{"formula": "tetragonal KAmSe₄", "sg": "P4/nbm, #125", "xc": "r²SCAN+rVV10", "magnetisation [T]": 0.43, "spin polarisation at Fermi level [%]": 80}
{"formula": "monoclinic Li₄Nb₃V₃Sb₂O₁₆", "sg": "Cm, #8", "xc": "r²SCAN+U", "magnetisation [T]": 0.070}
{"formula": "monoclinic manganese chromate", "sg": "P2/c, #13", "experiment": "Mn0.5Cr0.5O2 (alloy, orthorhombically distorted rutile, CaCl2 type, Pnnm): saturation moment per atom 0.107 μB", "xc": "r²SCAN+U", "magnetisation [T]": 1.05, "spin polarisation at Fermi level [%]": 100}
{"formula": "TiMnPt2", "sg": "P4/mmm", "xc": "r2SCAN", "magnetisation [T]": 0.57, "spin polarisation at Fermi level [%]": -93}
{"formula": "tetragonal Fr₂V₃O₈", "sg": "P4bm, #100", "xc": "r²SCAN+U", "magnetisation [T]": 0.046}
{"formula": "monoclinic Cs₂KCu₂Cl₆", "sg": "C2/m, #12", "xc": "r²SCAN+U+rVV10", "magnetisation [T]": 0.034, "spin polarisation at Fermi level [%]": -100}
{"formula": "rhombohedral RbCrS₂", "sg": "R3̄m, #166", "xc": "r2SCAN", "magnetisation [T]": 0.40}
{"formula": "tetragonal UAsSe", "sg": "P4/nmm, #129", "experiment": "saturation moment per atom 0.43 μB (4.2 K, spontaneous moment from easy-axis magnetisation)", "xc": "r2SCAN", "magnetisation [T]": 0.45, "spin polarisation at Fermi level [%]": 77}
{"formula": "rhombohedral Hf₃MoFe₈", "sg": "R3m, #160", "xc": "r2SCAN", "magnetisation [T]": 1.16, "spin polarisation at Fermi level [%]": 7}
{"formula": "rhombohedral Rb₄BiPu₃Se₈", "sg": "R3̄m, #166", "xc": "r²SCAN+rVV10", "magnetisation [T]": 0.34}
{"formula": "monoclinic Sr₂NiPtO₆", "sg": "C2/m, #12", "xc": "r²SCAN+U", "magnetisation [T]": 0.38, "spin polarisation at Fermi level [%]": -100}
{"formula": "CsPdP4O12", "sg": "P21", "xc": "r2SCAN", "magnetisation [T]": 0.044}